At the DFT (r2SCAN) level, La3 Zn2 in #139 (remark: without LO-TO splitting) shows a top optical phonon of 117 cm⁻¹.
At the PET-OMAD-S (machine-learned potential) level, Cd2 Hg1 S2 Se1 in #1 shows a lowest optical phonon at the zone centre (negative if imaginary) of 29.63 cm⁻¹.
According to DFT (r2SCAN), Al3 As5 In2 in #44 has an energy of formation of -0.5 eV per atom.
According to rev-vdW-DF2, Bi2 Se2 Te1 in #160 has a volume of 31 Å³ per atom. Experiment gives Bi2 Se2 Te1 (R-3m) a volume of 29.43 Å³/atom (diffraction).
According to DFT-PBEsol, CdSn4S5 in R-3m has a volume of 23 Å³ per atom.
At the rVV10 level, Al3 Cu1 in #223 shows a density of states within about 0.2 eV of the Fermi level of 0.398 states/eV per atom.
According to r²SCAN+rVV10, Ba1 Fe1 Mn1 P2 in #119 (remark: doubtful) has a spin polarisation near the Fermi level of 11.06 %.
According to vdW-DF2, Ta3CN2 in Amm2 has an energy of formation of -0.9 eV per atom.
At the PBEsol+DMFT level, Mn4SSeTe2 in R3m (on the lattice of Zn4SSeTe2) shows a largest lasting moment of a d shell in the paramagnet of 4.346 μB and a largest instantaneous moment of a d shell of 4.404 μB.
At the hybrid DFT (HSE06) level, As1 B2 P1 in #115 shows a theoretical smallest direct gap of 2.019 eV.
According to PET-MAD-S 1.6 (machine-learned potential), C1 Hf1 Si1 Ti1 in #31 (remark: doubtful: it relaxed to a cell whose proportions differ from the given one's by over 8%) has a bulk modulus of 128 GPa.
According to HSE12s, B2 Cr1 V1 in #38 (pressure: 5 GPa) has a lowest optical phonon at the zone centre (negative if imaginary) of 294.5 cm⁻¹.
According to WC, Al1 Cu2 Zr1 in #194 has a density of states within about 0.2 eV of the Fermi level of 0.389 states/eV per atom.
According to DFT (r2SCAN), Bi1 Nb1 Ti2 in #123 has a density of states within about 0.2 eV of the Fermi level of 0.755 states/eV per atom and a mean Fermi velocity of 3.350 10⁵ m/s.
According to DFT-PBEsol, Si2 Sn1 in #129 has a resistivity from phonons at 300 K (in the basal plane) of 10.56 μΩ cm, a resistivity from phonons at 300 K (along c) of 791.7 μΩ cm, an electron-phonon coupling constant λ of 0.628 and an electrons' mean free path at 300 K of 10.71 nm.
At the DFT-PBEsol level, In2 Mg6 N1 in #225 shows a volume of 19 Å³ per atom.